Computed values

In experiments on CdTiO3 (Pna21), the volume is 11.03 Å³/atom (diffraction). With DFT-PBEsol, we obtain for CdTiO3 in R3c an atomic volume of 11.2 Å^3/atom.

In experiments on unstrained AlTaO4 (C2/m), the volume is 11.73 Å³/atom (diffraction). Calculations on AlTaO4 in C2/m (uniaxial strain ε = -1.5% along [010]) with PET-OMat-S+D3(BJ) (machine-learned potential) yield an atomic volume of 11.8 Å^3/atom.

Calculations on CuTiPSb in P3m1 (P = 2 GPa) with SevenNet-l3i5 (machine-learned potential) yield an atomic volume of 17.1 Å^3/atom.

Calculations on Ti2CN in P-3m1 (uniaxial strain ε = +0.75% along [0001]) with MACE-MPA-0 (machine-learned potential) yield an atomic volume of 9.9 Å^3/atom.

Calculations on Zn3InAlO6 in R3m (uniaxial strain ε = +1.5% along [11-20]) with DFT-PBE yield an atomic volume of 12.0 Å^3/atom.

With DFT-PBE, we obtain for NaHgSb in P63/mmc an atomic volume of 30.6 Å^3/atom.

With SevenNet-0 (machine-learned potential), we obtain for MnPtCoNi5 in Pmmm an atomic volume of 11.7 Å^3/atom.

With DFT-PBEsol, we obtain for Nb7Co6 μ phase an atomic volume of 13.8 Å^3/atom.

Experiment gives SiO2 (P3221) a volume of 12.56 Å³/atom (diffraction). Calculations on alpha-quartz SiO2 in P3221 with CHGNet 0.3.0+D3(BJ) (machine-learned potential) yield an atomic volume of 12.7 Å^3/atom.

With DFT-PBE, we obtain for Fe7Ga5BSi2 in Pmma an atomic volume of 11.7 Å^3/atom.

Experiment gives unstrained YAsO4 (I41/amd) a volume of 12.40 Å³/atom (diffraction). With PET-MAD-S 1.6+D3(BJ) (machine-learned potential), we obtain for zircon-type YAsO4 in I41/amd (+1.6% uniaxial strain along [100]) an atomic volume of 13.1 Å^3/atom.

With DFT-r2SCAN, we obtain for Cs3AuTe in P63/mmc an atomic volume of 63.6 Å^3/atom.

With PET-OMat-S (machine-learned potential), we obtain for GdMn2 in F-43m (remark: not the ground state) an atomic volume of 16.5 Å^3/atom.

With rigid-ion Morse (force field), we obtain for CoAl2O4 spinel (uniaxial strain ε = -2.4% along [110]) an atomic volume of 9.3 Å^3/atom.

Calculations on LiNbO3-type ZnTiO3 in R3c with rigid-ion Morse (force field) yield an atomic volume of 10.1 Å^3/atom.

Calculations on GaBNP in P-6m2 with PBEsol+D3 yield an atomic volume of 14.7 Å^3/atom.